{"compound": "PbSrSn2O6", "space_group": "I-42m", "method": "DFT-PBE", "mean atomic volume [Å³/atom]": 13.8}
{"compound": "Na2TaNbO6", "space_group": "R3", "method": "DFT (r2SCAN)", "computed VBM–CBM gap [eV]": 3.29}
{"compound": "Sc2YN3", "space_group": "I4/mmm", "system": "-0.8% biaxial strain in the (001) plane", "method": "DFT-PBEsol", "mean atomic volume [Å³/atom]": 12.2}
{"compound": "CuBr2", "space_group": "P4/mmm", "method": "PBE+D3(BJ)", "mean atomic volume [Å³/atom]": 29.6, "measured": "CuBr2 (C2/m): volume 25.58 Å³/atom (293 K, diffraction)"}
{"compound": "Al3O4", "space_group": "Fd-3m", "method": "DFT-PBEsol", "mean atomic volume [Å³/atom]": 9.8}
{"compound": "Sn2CSiO8", "space_group": "C2", "system": "+1% biaxial strain in the (100) plane", "method": "DFT-PBE", "me* [m0]": 0.57}
{"compound": "TiAl", "space_group": "P-6m2", "system": "-3% biaxial strain in the (0001) plane, other dimensions held", "method": "DFT-PBEsol", "remark": "without LO-TO splitting", "maximum zone-center phonon frequency (no LO-TO splitting) [1/cm]": 363}
{"compound": "Hf2Zr3O10", "space_group": "I4/mmm", "method": "mBJ", "remark": "doubtful", "orientationally averaged effective hole mass (harmonic average) [m0]": 0.774}
{"compound": "InAlPAs", "space_group": "Pm", "system": "-1.5% uniaxial strain along [010]", "method": "PET-OMAD-S+D3(BJ) (machine-learned potential)", "strain energy per atom [meV/atom]": 1.489, "applied uniaxial stress (σ > 0 for tension) [GPa]": -1.342}
{"compound": "PtCoNi2Ge2Si2", "space_group": "Pm", "method": "DFT-PBE", "electronic DOS in a window of about ±0.2 eV centered on the Fermi energy [states/eV per atom]": 0.298}
{"compound": "TlGaBi2", "space_group": "P4/mmm", "system": "on the lattice of TlInBi2", "method": "DFT-PBEsol", "electronic DOS in a window of about ±0.2 eV centered on the Fermi energy [states/eV per atom]": 0.466}
{"compound": "Ge8SSe4Te3", "space_group": "Pm", "method": "DFT (r2SCAN)", "me* [m0]": 0.27}
{"compound": "GeSc2Se2Te2", "space_group": "Imm2", "system": "+1% uniaxial strain along [010], other dimensions held", "method": "DFT-PBEsol", "mean nearest-neighbor separation [Å]": 2.699, "shortest center-to-vertex distance in the Sc coordination polyhedron [Å]": 2.606, "longest Sc bond length in the first coordination shell [Å]": 2.910}
{"compound": "AuBiH4", "space_group": "Cmmm", "method": "LDA (VWN)", "electronic DOS in a window of about ±0.2 eV centered on the Fermi energy [states/eV per atom]": 0.258}
{"compound": "ScInN2", "space_group": "P4/mmm", "method": "hybrid DFT (HSE06)", "computed VBM–CBM gap [eV]": 1.68}
{"compound": "paraelectric LiTaO3", "system": "+1.5% biaxial strain in the (0001) plane", "method": "DFT-PBEsol", "remark": "doubtful", "me* [m0]": 0.60}
{"compound": "TiVCl6", "space_group": "P-31m", "system": "+0.8% uniaxial strain along [0001]", "method": "PBE+D3(BJ)", "lattice parameter a [Å]": 6.130, "cell length c [Å]": 5.798, "density [g/cm3]": 2.741, "mean nearest-neighbor separation [Å]": 2.380, "shortest center-to-vertex distance in the Ti coordination polyhedron [Å]": 2.378, "longest Ti bond length in the first coordination shell [Å]": 2.378}
{"compound": "Si3Sn", "space_group": "P-4m2", "system": "+0.8% biaxial strain in the (001) plane", "method": "GW (G0W0@PBE)", "computed minimum direct energy gap [eV]": 0.899}
{"compound": "MgZnO2", "space_group": "Pmmn", "system": "-2% biaxial strain in the (010) plane", "method": "DFT-PBEsol", "strain energy per atom [meV/atom]": 7.638, "average in-plane stress (tensile positive) [GPa]": -6.562}
{"compound": "CoCu7In4", "space_group": "P-3m1", "method": "DFT-PBEsol", "heat of formation [eV per atom]": 0.08}
{"compound": "rhombohedral YOF", "system": "started as C2/m", "method": "rSCAN", "remark": "doubtful: it includes the strain energy of another functional's geometry", "total energy with respect to the P4/nmm structure [meV/atom]": -18.21}
{"compound": "RhCuAl2", "space_group": "P4mm", "system": "-1% biaxial strain in the (001) plane", "method": "DFT (r2SCAN)", "electronic DOS in a window of about ±0.2 eV centered on the Fermi energy [states/eV per atom]": 0.400, "mean carrier speed at the Fermi energy [10⁵ m/s]": 5.032}
{"compound": "ZrSn2GeSi2N8", "space_group": "Pm", "system": "-1.5% uniaxial strain along [001]", "method": "DFT-PBE", "remark": "doubtful", "orientationally averaged effective hole mass (harmonic average) [m0]": 2.047}
{"compound": "Al4P3As", "space_group": "Amm2", "method": "DFT-PBE", "me* [m0]": 0.31}